Computed values

Crystal; Space group; System; Functional; Remark; Result; experiment
hexagonal tantalum digermanide; P6222, hexagonal; -; SevenNet-0 (machine-learned potential); -; volume 16.4 Å³ per atom; volume = 15.79 Å³/atom (diffraction)
rhombohedral Bi2 Se4 Zn1; R-3m, rhombohedral; 2D slab, 2L; PBE+D3(BJ); -; "mean distance to the nearest neighbour 2.775 Å; height between the outermost atoms 22.58 Å; mean spacing of the layers 12.59 Å"; -
wurtzite gallium(III) nitride; P63mc, hexagonal; (10-10) face, 5.6 Å thick film; DFT-PBEsol; doubtful: it includes the strain energy of another functional's geometry; surface energy 1.55 J/m²; -
orthorhombic elemental selenium; Pbam, orthorhombic; -; r2SCAN+D4; doubtful; mean Fermi velocity 11.23 10⁵ m/s; -
In6TeSe3S2; -; sheet; DFT (LDA); -; calculated band gap 1.53 eV; -
MgCd5Te6; P3m1; Cu substituting for Cd (site 4 of 5), 1 in 15; DFT-PBEsol; doubtful; "net spin moment of the cell 0.330 μB; largest spin moment on one atom 0.065 μB"; -
triclinic Cd1 Mg6 S8 Zn1; P-1, triclinic; -; mBJ; doubtful; mean electron effective mass 0.40 electron masses; -
monoclinic C1 Mo1 W1; P21/c, monoclinic; (001) face, 9.1 Å thick film; DFT-PBE; -; work function 4.28 eV; -